Simulation summary

DFT-LDA run on InAl4Sb5 (space group I-4) finished: lowest optical phonon at the zone centre (negative if imaginary) = 66.60 cm⁻¹
HSE06 hybrid DFT run on rhombohedral Cd₃Zn₂S₄Se (space group R3m, No. 160) finished: lowest optical phonon at the zone centre (negative if imaginary) = 29.42 cm⁻¹
HSE06 hybrid DFT run on CaPd2AgZn2 (space group P-3m1) (remark: without LO-TO splitting) finished: highest zone-center phonon frequency = 190 cm⁻¹
GGA-PBEsol run on tetragonal NiAgTe (space group P4/nmm, No. 129) finished: elastic constant C33 = 163.9 GPa, elastic constant C44 = 10.65 GPa, Drude plasma energy (mean over directions) = 4.365 eV, Drude plasma energy (in the basal plane) = 4.504 eV, Drude plasma energy (along c) = 4.073 eV, resistivity times mean free path, ρλ (mean over directions) = 13.34 10⁻¹⁶ Ω m²
r2SCAN+D3(BJ) run on orthorhombic Mg₃O₂Se (space group Immm, No. 71) (remark: without LO-TO splitting) finished: highest zone-center phonon frequency = 445 cm⁻¹
GGA-PBEsol run on cubic Cs₂SrCaCl₆ (space group Fm3̄m, No. 225) (remark: without LO-TO splitting) finished: highest zone-center phonon frequency = 270 cm⁻¹
DFT-LDA run on tetragonal Ti₂MoGa (space group P4/mmm, No. 123), using the Ti₂MoAl cell parameters finished: computed band gap = 0.00 eV
GGA-PBEsol run on monoclinic Mg₄ZnCdAs₄ (space group Cm, No. 8) finished: lowest optical phonon at the zone centre (negative if imaginary) = 55.56 cm⁻¹
HSE06 hybrid DFT run on Ta3Cr (space group P4/mmm), +2% biaxial strain in the (100) plane, other dimensions held finished: lowest optical phonon at the zone centre (negative if imaginary) = 68.81 cm⁻¹
r2SCAN+rVV10 run on trigonal BaSr₂ZnSi₂O₈ (space group P3̄m1, No. 164) (remark: doubtful) finished: hole mass (harmonic mean over directions) = 3.457 m_e
HSE06 hybrid DFT run on HgPbS2 (space group P-4m2), at 0.5 GPa finished: lowest optical phonon at the zone centre (negative if imaginary) = 22.88 cm⁻¹
rVV10 run on monoclinic KHI₂ (space group C2/c, No. 15) finished: transverse speed of sound in a polycrystal = 0.974 km/s, elastic Debye temperature = 97.92 K
SCAN run on orthorhombic NbRuIrCu (space group Pmmm, No. 47) finished: computed band gap = 0.00 eV
LAK run on cubic VSi (space group P2₁3, No. 198) (remark: doubtful: it includes the strain energy of another functional's geometry) finished: formation energy = -0.40 eV per atom
r2SCAN meta-GGA run on tetragonal W₄CuAl₅ (space group P4/mmm, No. 123) finished: density = 10.30 g/cm³, mean distance to the nearest neighbour = 2.640 Å, lattice constant a = 3.309 Å, lattice constant c = 13.75 Å, mean distance from the W site to its first shell of neighbours = 2.809 Å
r2SCAN meta-GGA run on orthorhombic CaCdZn₂S₄ (space group Amm2, No. 38), -1.5% uniaxial strain parallel to [100] finished: longest distance from Zn to its first shell of neighbours = 2.408 Å, mean transverse strain = 0.443 %
PET-OMAD-S (machine-learned potential) run on fcc La (space group Fm-3m) finished: volume = 33.8 Å³ per atom [lab value: volume 37.30 Å³/atom (diffraction)]
HSE06 hybrid DFT run on Mg2Cd4S3Se3 (space group P2/m) finished: computed band gap = 0.87 eV
r2SCANh run on monoclinic GdSbO₄ (space group P2/c, No. 13) finished: largest spin moment on one atom = 6.933 μB
SCAN run on cubic perovskite BaNbO3 (space group Pm-3m), at 5 GPa finished: density of states within about 0.2 eV of the Fermi level = 0.242 states/eV per atom
r2SCAN meta-GGA run on rhombohedral VPbO₂ (space group R3̄m, No. 166) (remark: doubtful: the cells may be in different spin or electronic states, so their differences needn't come from the stated change) finished: lowest optical phonon at the zone centre (negative if imaginary) = 31.08 cm⁻¹
GGA-PBEsol run on cubic Sr₂LuAsO₆ (space group Fm3̄m, No. 225) finished: volume = 12.7 Å³ per atom
r2SCAN+D3(BJ) run on rhombohedral Ag₂HfWO₆ (space group R3̄, No. 148) finished: lowest optical phonon at the zone centre (negative if imaginary) = 72.67 cm⁻¹, mean electronic relative permittivity = 6.185, long-wavelength refractive index (mean over directions) = 2.487, birefringence (extraordinary less ordinary index) = -0.011
HSE06+D3(BJ) run on trigonal InGaTe₂ (space group P3m1, No. 156), biaxially strained by +1.2% in the (0001) plane finished: computed smallest direct gap = 0.634 eV, energy relative to the unstrained cell = 2.280 meV/atom, mean in-plane stress, positive in tension = 0.963 GPa